Computed values

| compound | symmetry | system | experiment | method | remark | result |
|---|---|---|---|---|---|---|
| KNi2Sb2P2 | Immm | (100) surface, 9.4 Å film | - | MACE-MPA-0 (machine-learned potential) | - | surface energy 0.6 J m-2 |
| MgCd3Ga5 | Fmm2 | - | - | WC | doubtful: it includes the strain energy of another functional's geometry | E_mix (ref. MgCd8 and MgGa8, both I4/mmm) 26.47 meV per atom |
| ferroelectric lithium tantalate | - | substitutional Be on the Li site (Be(Li)), site fraction 1/8 | - | HSE06 hybrid DFT | - | calculated HOMO-LUMO gap 0.000 eV |
| stannite Cu2CdGeSe4 | I-42m | Cr substituting for Ge, 1 in 5 | undoped Cu2CdGeSe4 (tetragonal stannite, I-42m): band gap = 1.2 eV (single crystal, 300 K, optical absorption) | HSE06 hybrid DFT | - | calculated largest energy gap near the Fermi level 0.734 eV; calculated HOMO-LUMO gap 0.734 eV; total spin moment m_s of the cell 2 μ_B; largest on-site spin moment 2.858 μ_B |
| V3P | I-4 | - | - | r2SCAN meta-GGA | - | formation enthalpy -0.7 eV atom⁻¹ |
| Cd2P2O7 | P-1 | neutral Li interstitial, 44-atom cell | - | HSE06 hybrid DFT | - | calculated largest energy gap near the Fermi level 4.534 eV; calculated HOMO-LUMO gap 0.000 eV |
| MgCd2ZnS4 | R3m | neutral S vacancy (next to 3 Mg and 1 Zn), 32-atom cell, from the pure elements | - | SCAN | doubtful: it includes the strain energy of another functional's geometry | formation enthalpy 4.5 eV |
| MoVS3Te | P3m1 | I substituting for Te (next to 3 Mo), 16.7% I | - | PBEsol+DMFT | - | largest paramagnetic-state d-shell local moment at long times 0.770 μ_B; max. d-shell μ_inst 1.988 μ_B |
| In2AlN3 | Cm | - | - | HSE03 | - | calculated largest energy gap near the Fermi level 1.442 eV; calculated HOMO-LUMO gap 1.442 eV |
| ordered Ga0.625Al0.375Sb | Cm | substitutional Sn on the Sb site (Sn(Sb)) (site 2 of 8), site fraction 1/24 | - | HSE06 hybrid DFT | doubtful: it includes the strain energy of another functional's geometry | ΔE_sub 1.1 eV |
| wurtz-stannite AgCd2GaS4 | - | substitutional Co on the Ga site (Co(Ga)), site fraction 1/4 | - | optB88-vdW | doubtful: it includes the strain energy of another functional's geometry | ΔE_sub 2.1 eV |
| Ga3BN2As2 | Cm | neutral N-on-B antisite (N(B)), simulation box of 32 atoms | - | r2SCAN meta-GGA | - | electronic DOS in a window of about ±0.4 eV centered on the Fermi energy 0.091 states/eV per atom |
| Hf2TaRh3Zn6 | Cmm2 | - | - | GGA-PBEsol | - | B_0 143 GPa |
| Ti3V2N4 | C2/m | (001) surface, 18.6 Å film | - | GGA-PBEsol | - | vacuum work function 3.8 eV |
| Ti2Ni2GeSi | Pmc2_1 | - | - | vdW-DF-cx | - | electronic DOS in a window of about ±0.4 eV centered on the Fermi energy 0.539 states/eV per atom |
| (10-10) MgSc3In2 surface | P-3m1 | 4.3-Å-thick slab | - | r2SCAN+D3(BJ) | - | vacuum work function 3.7 eV |
| Co4RhNiAl6 | Imm2 | - | - | HSE06 hybrid DFT | - | electronic DOS in a window of about ±0.4 eV centered on the Fermi energy 0.292 states/eV per atom; spin polarization ratio near the Fermi energy -2.67 %; largest on-site spin moment 1.331 μ_B |
| (11-20) BaAuSn surface | P6_3/mmc | 7.0-Å-thick slab | - | r2SCAN+SOC | - | surface energy 0.7 J m-2 |
| KNaCd2Sb2 | P-3m1 | (11-20) surface, 4.8 Å film | - | DFT-LDA | - | conduction band minimum below the vacuum level 3.2 eV |
| SrTa3O6 | R3m | - | - | r2SCAN meta-GGA | - | cell parameter a 12.13 Å; unit-cell parameter c 2.827 Å |
| HfZrMoZn | P4mm | neutral Zn-site vacancy (V(Zn)), 32-atom host supercell, chemical potentials taken from the elemental phases | - | GGA-PBEsol | - | formation enthalpy 1.8 eV |
| Sc6RuCo | I4/mmm | - | - | MACE-MPA-0 (machine-learned potential) | - | modulus of rigidity (Hill average) 30.30 GPa; polycrystalline Young's modulus (Hill) 77.28 GPa; C11 102.5 GPa; C12 61.97 GPa; C13 43.26 GPa; C33 55.54 GPa |
| AuHgS | C2/m | - | - | GGA-PBEsol | - | modulus of rigidity (Hill average) 5.93 GPa; polycrystalline Young's modulus (Hill) 16.84 GPa; Poisson's ratio from the Hill-averaged bulk and shear moduli 0.421; longitudinal wave velocity of the polycrystalline aggregate 2.083 km/s; shear sound speed (polycrystalline) 0.769 km/s; Debye temperature from elastic constants 90.43 K |
| K2AuBr5 | C2/m | - | - | r2SCAN+rVV10 | doubtful | electron effective mass 0.31 m_0 |
| (0001) hexagonal UPt3 surface | - | 9.9-Å-thick slab | - | SevenNet-0 (machine-learned potential) | - | surface energy 0.7 J m-2 |
| PbMn2Br6 | - | substitutional Cl on the Br site (Cl(Br)) (next to 3 Mn) in a sheet, site fraction 1/18 | - | r2SCAN+rVV10 | - | IP 6.7 eV |
| CoNiCu3 | Imm2 | - | - | HSE06 hybrid DFT | - | electronic DOS in a window of about ±0.4 eV centered on the Fermi energy 0.274 states/eV per atom; spin polarization ratio near the Fermi energy -18.65 %; largest on-site spin moment 2.245 μ_B |
| HfZrTaS6 | P312 | 2D sheet, 1-layer slab | - | rev-vdW-DF2 | - | electronic DOS in a window of about ±0.2 eV centered on the Fermi energy 0.432 states/eV per atom |
| ordered Mg0.8Zn0.2Ag | - | thin film exposing the (110) face, approximately 9 Å thick, with Cd on the outermost Mg sites | - | optB88-vdW | - | calculated E_gap 0.0 eV |
| Co7Ni2 | P-31m | neutral Ni vacancy, 27-atom cell | - | r2SCAN+rVV10 | - | electronic DOS in a window of about ±0.4 eV centered on the Fermi energy 0.906 states/eV per atom; spin polarization ratio near the Fermi energy -67.01 %; total spin moment m_s of the cell 42.35 μ_B; largest on-site spin moment 2.068 μ_B |
| Zr2WTi2C5 | R3m | - | - | HSEsol | - | electronic DOS in a window of about ±0.4 eV centered on the Fermi energy 0.183 states/eV per atom |
| (100) Pt4Ni5 surface | I4/mmm | 15.6-Å-thick slab | - | HSE06 hybrid DFT | doubtful: the cells may be in different spin or electronic states, so their differences needn't come from the stated change | electronic DOS in a window of about ±0.2 eV centered on the Fermi energy 0.234 states/eV per atom; spin polarization ratio near the Fermi energy -4.56 %; largest on-site spin moment 1.319 μ_B |